According to vdW-DF-cx, Pb replacing In (next to 1 S and 3 Se) in a sheet of In2SSe2 (with 12.5% lead) (remark: doubtful) has a work function Φ of 6.05 eV. At the DFT (PBEsol) level, a (110) slab of cubic AgNaO (space group F-43m) (d_slab = 9.9 Å) shows a work function Φ of 3.48 eV. At the DFT (PBEsol) level, a (010) slab of rhombohedral Al3Ag (space group R-3m) (d_slab = 4.3 Å) shows a work function Φ of 4.45 eV. At the r²SCAN+SOC level, the (100) surface of InPb4Te5 (space group I4/mmm) (6.8 Å film) shows a work function Φ of 4.72 eV. At the DFT (PBEsol) level, a neutral Ga vacancy in a sheet of GaTe (36-atom simulation cell) shows a work function Φ of 5.18 eV. At the DFT (PBEsol) level, a (110)-oriented slab of InMg (roughly 9 Å in thickness, corresponding to a {100} face of the cubic parent) shows a work function Φ of 4.00 eV. At the DFT (PBEsol) level, the (010) surface of TiNbGe2 (space group Cmmm) (7.0 Å film) shows a work function Φ of 4.04 eV. According to r2SCAN meta-GGA, a (100) slab of tetragonal Co2LaGe2 (space group I4/mmm) (d_slab = 4.0 Å) has a work function Φ of 3.98 eV. According to DFT (PBE), a (100) slab of orthorhombic InMn2B2 (space group Cmmm) (d_slab = 7.2 Å) (remark: doubtful) has a work function Φ of 4.48 eV. Measurements on ZrN (Fm-3m) find a work function of 3.9 eV. At the DFT (PBEsol) level, a (001) slab of rock-salt ZrN (space group Fm-3m) (d_slab = 4.6 Å) shows a work function Φ of 2.61 eV. At the DFT-LDA level, a (001)-oriented slab of NiH (~9 Å thick, outermost Ni replaced by Co) shows a work function Φ of 5.14 eV. At the DFT (PBE) level, a (100) slab of orthorhombic Zr2SiGe (space group Pmn2_1) (d_slab = 11.5 Å) shows a work function Φ of 3.51 eV. Experiment gives VTe2 (P-3m1) a work function of 4.7 eV (film, 1 layer, (001) face, 300 K, synchrotron photoemission). According to rev-vdW-DF2, an ultrathin sheet of 2H-VTe2 (space group P6_3/mmc) (layer count 2) has a work function Φ of 5.20 eV. Measurements on the (110) surface of Ag (Fm-3m) find a work function of 4.52 eV (single crystal, (110) face, photoelectric). According to revPBE+D3(BJ), a (110) slab of fcc Ag (d_slab = 7.1 Å) has a work function Φ of 4.00 eV. At the PW91 level, a (11-20) slab of trigonal Pb3Ge2Si (space group P3m1) (d_slab = 9.0 Å) shows a work function Φ of 4.15 eV. At the PW91 level, a (010) slab of orthorhombic RuWO4 (space group Cmmm) (d_slab = 3.4 Å) shows a work function Φ of 5.70 eV.